First-principles data

Formula & Symmetry & Theory & Result & measured \\
\hline
Ta & Im3̄m & GGA-PBE & elastic constant C44 76.59 GPa; Poisson's ratio (Hill average) 0.349; longitudinal speed of sound in a polycrystal 4.141 km/s; transverse speed of sound in a polycrystal 1.994 km/s; elastic Debye temperature 253.4 K & C44 83 GPa (single crystal), Poisson's ratio 0.342 (bcc), longitudinal speed of sound 4.16 km/s (polycrystal), transverse speed of sound 2 km/s (293 K), Debye temperature 230 K (calorimetric, low temperature) \\
fcc Pt & - & r²SCAN & elastic constant C44 59.44 GPa; Poisson's ratio (Hill average) 0.409; longitudinal speed of sound in a polycrystal 4.027 km/s; transverse speed of sound in a polycrystal 1.577 km/s; elastic Debye temperature 214.2 K & C44 76.5 GPa (single crystal, 300 K), Poisson's ratio 0.39 (298 K, annealed), longitudinal speed of sound 3.96 km/s (298 K), transverse speed of sound 1730 m/s (293 K), Debye temperature 225 K (fcc, 298 K) \\
O₃ScY & R3̄ & SevenNet-0 (machine-learned potential) & elastic constant C44 66.50 GPa; Poisson's ratio (Hill average) 0.320; longitudinal speed of sound in a polycrystal 7.253 km/s; transverse speed of sound in a polycrystal 3.729 km/s; elastic Debye temperature 523.0 K & - \\
Al₃As₅Ga₃Sb & P3m1 & SevenNet-l3i5 (machine-learned potential) & elastic constant C44 25.13 GPa; Poisson's ratio (Hill average) 0.295; Vickers hardness (empirical estimate) 4.203 GPa; longitudinal speed of sound in a polycrystal 4.677 km/s; transverse speed of sound in a polycrystal 2.520 km/s; elastic Debye temperature 287.1 K & - \\